HSE12s predicts that a cadmium substitutional on zinc (Cd_{Zn}) (site 1 of 2) in orthorhombic ordered Mg0.25Zn0.75Te (Amm2, orthorhombic) (16.7% Cd doping) has a calculated widest band gap in the vicinity of the Fermi level of 2.163 eV and a calculated energy gap between occupied and unoccupied states of 2.163 eV. As measured, undoped Mg0.25Zn0.75Te (alloy, F-43m) has a band gap of 2.4 eV (UV-vis-NIR transmittance).
r²SCAN+rVV10 predicts that a lead substitutional on antimony (Pb_{Sb}) in rhombohedral InSbO3 (R3m, rhombohedral) (1 out of 7) has a calculated widest band gap in the vicinity of the Fermi level of 3.120 eV and a calculated energy gap between occupied and unoccupied states of 0.400 eV.
DD-r²SCANH gives a germanium substitutional on selenium (Ge_{Se}) (site 3 of 3) in orthorhombic Cu2ZnSiSe4 (Pmn2_1, orthorhombic) (1 out of 16) a calculated widest band gap in the vicinity of the Fermi level of 0.850 eV and a calculated energy gap between occupied and unoccupied states of 0.706 eV. Experimentally, undoped Cu2ZnSiSe4 (wurtz-stannite, Pmn21) has a band gap of 2.2 eV (indirect, E parallel to c, extrapolated to 0 K).
mBEEF gives monoclinic Cu2ZnSiSe3Te (Cm, monoclinic) a calculated widest band gap in the vicinity of the Fermi level of 0.785 eV and a calculated energy gap between occupied and unoccupied states of 0.785 eV.